{"formula": "MgSc2Au", "sg": "No. 123", "xc": "GGA-PBEsol", "V/N [Å³ per atom]": 20.4}
{"formula": "Ti5W3", "sg": "P4/mmm", "xc": "GGA-PBEsol", "V/N [Å³ per atom]": 15.9}
{"formula": "Sn3Se4TeS", "sg": "No. 8", "xc": "r2SCAN+rVV10", "V/N [Å³ per atom]": 27.0}
{"formula": "LaRhIn2", "sg": "Cmcm", "experiment": "volume = 22.85 Å³/atom (diffraction)", "xc": "GGA-PBEsol", "V/N [Å³ per atom]": 22.5}
{"formula": "SrAuIn2Ge", "sg": "I4mm", "case": "+0.5% uniaxial strain along [110]", "xc": "HSE03", "V/N [Å³ per atom]": 24.9}
{"formula": "MgPt5", "sg": "No. 65", "case": "uniaxial strain ε = -0.75% along [100]", "xc": "GGA-PBEsol", "V/N [Å³ per atom]": 14.9}
{"formula": "ordered Sn0.5Si0.5O2", "sg": "No. 82", "case": "pressurized to 10 GPa", "xc": "PET-MAD-S 1.6 (machine-learned potential)", "V/N [Å³ per atom]": 12.1}
{"formula": "GeO2", "sg": "Ibam", "experiment": "GeO2 (P42/mnm): volume = 9.21 Å³/atom (diffraction)", "xc": "rigid-ion Morse (force field)", "V/N [Å³ per atom]": 14.9}
{"formula": "FeCo2AlC", "sg": "No. 123", "case": "+2% biaxial strain parallel to (100)", "xc": "GGA-PBEsol", "V/N [Å³ per atom]": 10.3}
{"formula": "Ta2V3", "sg": "No. 69", "xc": "GGA-PBEsol", "V/N [Å³ per atom]": 14.9}
{"formula": "TaW4", "sg": "No. 139", "xc": "r²SCAN", "V/N [Å³ per atom]": 16.2}
{"formula": "Mg6SSe2Te3", "sg": "No. 6", "case": "-1.2% biaxial strain parallel to (100)", "xc": "PET-OMAD-S (machine-learned potential)", "V/N [Å³ per atom]": 28.5}
{"formula": "ordered CdS0.5Te0.5", "sg": "No. 156", "xc": "r²SCAN", "V/N [Å³ per atom]": 30.1}
{"formula": "Cs4HgP2", "sg": "No. 166", "xc": "GGA-PBEsol", "V/N [Å³ per atom]": 43.1}
{"formula": "Nb3Ru", "sg": "Fm-3m", "xc": "PET-OMAD-S (machine-learned potential)", "V/N [Å³ per atom]": 16.3}
{"formula": "SrPdAg4", "sg": "No. 187", "case": "-3% biaxial strain parallel to (10-10)", "xc": "PET-OMAD-S (machine-learned potential)", "V/N [Å³ per atom]": 19.5}
{"formula": "Sr2CoAuP", "sg": "P4/mmm", "xc": "PET-OMat-S (machine-learned potential)", "V/N [Å³ per atom]": 27.9}
{"formula": "Na3InI2Cl4", "sg": "No. 2", "case": "+1% biaxial strain parallel to (001)", "xc": "GGA-PBEsol", "V/N [Å³ per atom]": 29.4}
{"formula": "Sc2Pd2Zn", "sg": "No. 71", "xc": "r²SCAN", "V/N [Å³ per atom]": 18.0}
{"formula": "Cr3Co4Zn", "sg": "No. 166", "xc": "MACE-MPA-0 (machine-learned potential)", "V/N [Å³ per atom]": 11.7}
{"formula": "Pt4Al", "sg": "No. 87", "xc": "GGA-PBEsol", "V/N [Å³ per atom]": 14.8}
{"formula": "K2N3Br", "sg": "No. 127", "xc": "mBEEF", "V/N [Å³ per atom]": 22.2}
{"formula": "Ta2GaB", "sg": "No. 194", "xc": "N12", "V/N [Å³ per atom]": 14.6}
{"formula": "Sc2PBi", "sg": "P63/mmc", "case": "at 1 GPa", "xc": "GGA-PBEsol", "V/N [Å³ per atom]": 21.4}